First-principles data

Within GW (G0W0@PBEsol), cadmium telluride (CdTe) (-1% isotropic strain within the (110) plane) is found to have a calculated band gap of 1.31 eV. Measurements on CdTe (F-43m) find a band gap of 1.4 eV (p-type electrode).
Within AM05, YGa2 (P6/mmm) is found to have a calculated band gap of 0.00 eV. In experiments on it, the band gap is 0 eV (C32, a metal, no gap).
Within r²SCAN, Al2BP3 (No. 119) (+1% uniaxial strain parallel to [100]) is found to have a calculated band gap of 1.03 eV.
Within r²SCAN, delafossite CuAlO2 (No. 166) is found to have a calculated band gap of 2.25 eV.
Within PBE, TaCuNiAl intermetallic (No. 99) is found to have a calculated band gap of 0.00 eV.
Within PBEsol+SOC, zirconium tantalum silicide (ZrTaSi2) (No. 166) is found to have a calculated band gap of 0.00 eV.
Within PBE0@PBE, zinc-blende InP (F-43m) (+1% biaxial strain in the (110) plane) is found to have a calculated band gap of 1.82 eV. Experimentally, unstrained InP (F-43m) has a band gap of 1.35 eV (300 K).
Within GW (G0W0@LDA), brucite (MgH2O2) (+1% isotropic strain within the (0001) plane) is found to have a calculated band gap of 7.51 eV.
NiCuGa intermetallic (No. 156) was studied in LDA (VWN), where its calculated band gap equals 0.00 eV.
Within PBE0, NaCl-type SrTe is found to have a calculated band gap of 3.18 eV. In the lab, it shows a smallest direct gap of 3.6 eV (optical spectroscopy).
Within optB86b-vdW, CaZn2Sb2 (P-3m1) (-1% biaxial strain in the (0001) plane) is found to have a calculated band gap of 0.00 eV. In the lab, unstrained CaZn2Sb2 (P-3m1) shows a band gap of 0.26 eV (polycrystal, thermal gap from the Seebeck maximum).
Within r²SCAN+rVV10, hexagonal Y2O2S is found to have a calculated band gap of 3.42 eV. Experiment gives it a band gap of 4.6 eV.
AlBP2 (No. 160) (-1.5% biaxial strain in (11-20), no Poisson relaxation) was studied in PBE0@PBE, where its calculated band gap equals 1.65 eV.
rock-salt AgCl (Fm-3m) (at 4 GPa) was studied in GW (G0W0@PBE), where its calculated band gap equals 2.06 eV. Experiment gives AgCl (Fm-3m) at ambient pressure a band gap of 3.3 eV (approximate).
sodium indium selenide (NaInSe2) (No. 166) was studied in PBE0@PBE, where its calculated band gap equals 2.52 eV.
rock salt LaSb (-2% isotropic strain within the (001) plane) was studied in r²SCAN, where its calculated band gap equals 0.00 eV. As measured, unstrained LaSb (NaCl type, Fm-3m) has a band gap of 0 eV (a metal, no gap).